Task: estimate the GFN1-xTB (tight binding) result for monoclinic GeSi<sub>11</sub> [Cm, monoclinic].
Answer: speed of sound (longitudinal, polycrystalline) 7.686 km/s, transverse acoustic velocity v<sub>T</sub> in polycrystalline form 4.281 km/s and elastic Debye temperature θ<sub>D</sub> 504.9 K

Q: What does SevenNet-0 (machine-learned potential) give for orthorhombic ordered AgTa<sub>0.5</sub>Nb<sub>0.5</sub>O<sub>3</sub> [Amm2, orthorhombic]?
A: The atomic volume is 18.0 Å³ per atom.

Task: estimate the PBE result for trigonal aluminum phosphate (AlPO<sub>4</sub>) [P3<sub>1</sub>21, trigonal] (in the FePO<sub>4</sub> lattice).
Answer: CBM effective mass 0.53 m0

Task: estimate the PBE result for trigonal Lu<sub>2</sub>ScTl<sub>9</sub> [P-3m1, trigonal].
Answer: E<sub>form</sub> -0.10 eV per atom

Q: What does r2SCAN give for trigonal germanium nitride (Ge<sub>3</sub>N<sub>4</sub>) [P31c, trigonal] (remark: doubtful: it includes the strain energy of another functional's geometry)?
A: The E<sub>form</sub> is -0.16 eV per atom.
Measurements on Ge3N4 (phase not stated) find a formation enthalpy of -15.7 kcal/mol, or -0.0973 eV/atom (298 K).

Task: estimate the HSE06 result for 2H beta-gallium selenide.
Answer: calculated minimum direct band gap 1.711 eV
In the lab, GaSe (P63/mmc) shows a smallest direct gap of 1.97 eV (powder, diffuse reflectance).

Q: What does vdW-DF-C09 give for trigonal ordered Mg<sub>0.5</sub>Zn<sub>0.5</sub>O [P3m1, trigonal]?
A: The E<sub>form</sub> is -2.21 eV per atom.

Q: What does PBEsol give for trigonal Ga<sub>3</sub>P<sub>2</sub>As [P3m1, trigonal] (+1.6% (0001) biaxial strain)?
A: The unit-cell edge length a is 3.959 Å, the c is 9.476 Å, the ρ is 4.468 g/cm³, the mean nearest-neighbour (NN) spacing is 2.378 Å, the shortest center-to-vertex distance in the P coordination polyhedron is 2.354 Å and the maximum first-shell P–neighbour separation r<sub>max</sub> is 2.402 Å.

Q: What does PBEsol give for rhombohedral TiCu [R-3m, rhombohedral]?
A: The atomic volume is 13.8 Å³ per atom.
In the lab, TiCu (P4/mmm) shows a volume of 14.08 Å³/atom (diffraction).

Task: estimate the PBE result for rhombohedral GaAlO<sub>3</sub> [R3, rhombohedral].
Answer: ρ 5.101 g/cm³, mean nearest-neighbour (NN) spacing 1.903 Å, unit-cell edge length a 4.937 Å and c 26.78 Å

Q: What does r2SCAN give for orthorhombic MoPtNiAl<sub>3</sub> [Amm2, orthorhombic] (ε_[100] = -2.4%, uniaxial)?
A: The DOS near E<sub>F</sub> (about ±0.2 eV) is 0.622 states/eV per atom, the elastic strain energy is 3.021 meV per atom and the uniaxial stress σ (positive in tension) is -2.166 GPa.

Q: What does SevenNet-0 (machine-learned potential) give for cubic InGe [F-43m, cubic]?
A: The atomic volume is 30.3 Å³ per atom.

Task: estimate the HSE06 result for orthorhombic Ti<sub>3</sub>VO<sub>8</sub> [Cmmm, orthorhombic] (Cmmm starting geometry, form 1).
Answer: highest spin moment of any atom 0.790 μB

Q: What does LAK give for rhombohedral ordered CsCdBr<sub>1.5</sub>Cl<sub>1.5</sub> [R-3m, rhombohedral]?
A: The atomic volume is 32.4 Å³ per atom.

Task: estimate the PET-MAD-S 1.6 (machine-learned potential) result for rhombohedral ordered K<sub>0.5</sub>Na<sub>0.5</sub>I [R-3m, rhombohedral].
Answer: elastic stiffness coefficient c<sub>44</sub> 11.67 GPa, Poisson's ratio (Voigt–Reuss–Hill average) 0.259, speed of sound (longitudinal, polycrystalline) 2.782 km/s, transverse acoustic velocity v<sub>T</sub> in polycrystalline form 1.587 km/s and elastic Debye temperature θ<sub>D</sub> 155.8 K

Q: What does r2SCAN give for Sr2RuSnO6 [I4/m] (remark: doubtful: it includes the strain energy of another functional's geometry)?
A: The E<sub>form</sub> is -2.25 eV per atom.

Task: estimate the MACE-MPA-0 (machine-learned potential) result for TiGeSi2O8 [Immm] (-2% biaxial strain in the (100) plane).
Answer: atomic volume 8.8 Å³ per atom

Task: estimate the PBEsol result for rhodium (Rh).
Answer: atomic volume 13.5 Å³ per atom
In experiments on Rh (Fm-3m), the volume is 13.75 Å³/atom (diffraction).

Task: estimate the PBE+rVV10L result for Cd6S5Se [P3m1].
Answer: calculated minimum direct band gap 0.641 eV

Q: What does PBEsol give for rhombohedral ordered In<sub>0.2</sub>Ga<sub>0.8</sub>P [R3m, rhombohedral] (at 0.5 gigapascals)?
A: The atomic volume is 21.0 Å³ per atom.

Task: estimate the LDA result for trigonal ordered Sn<sub>0.25</sub>Si<sub>0.25</sub>Ge<sub>0.5</sub> [P3m1, trigonal] ((0001) plane strained biaxially by +3%, remaining dimensions unchanged).
Answer: calculated VBM–CBM gap 0.00 eV

Task: estimate the PBEsol result for trigonal YLuO<sub>3</sub> [P3m1, trigonal] (remark: doubtful).
Answer: harmonic mean of the directional hole effective masses 0.805 m0

Task: estimate the PW91 result for tetragonal CuInSn [I4mm, tetragonal] (at 3 gigapascals) (remark: doubtful).
Answer: DOS near E<sub>F</sub> (about ±0.2 eV) 0.477 states/eV per atom and average Fermi velocity 9.524 10⁵ m/s

Q: What does LDA give for trigonal tellurium (ε_[11-20] = +2%, uniaxial)?
A: The calculated VBM–CBM gap is 0.00 eV.
In experiments on unstrained Te (hexagonal, P3121), the band gap is 0.33 eV.